How well do first-principles methods describe alpha-NiAs2?

Density
- calculated, DFT-r2SCAN: 7.2 g/cm³
- experiment: 7.244 g/cm³ (pararammelsbergite, 298 K, X-ray diffraction)
- experiment: 7.12 g/cm³ (pararammelsbergite)
- experiment: 7.24 g/cm³ (pararammelsbergite, 298 K, X-ray cell volume)

Volume
- calculated, DFT-r2SCAN: 16.03 Å³/atom
- experiment: 15.86 Å³/atom (diffraction)
- experiment: 16.03 Å³/atom (diffraction)